Computed values

A (010)-oriented slab of WMoSi4 (t_film ≈ 8 Å, surface ∥ parent {001}_tet, Ge replacing the outermost Si) was studied in PBE, where its electron work function equals 4.35 eV.
Within revPBE, a 2D form of 1T-TaS2 (2-layer stack) is found to have an electron work function of 5.04 eV. When TaS2 (P-3m1) is measured, the work function is 5.2 eV.
The (110) surface of L10 NiMn in P4/mmm (12.3 Å film) was studied in PBE, where its electron work function equals 4.55 eV.
A 2D form of TiPBr in Pmmn, No. 59 (2-layer stack) was studied in LDA, where its electron work function equals 5.62 eV.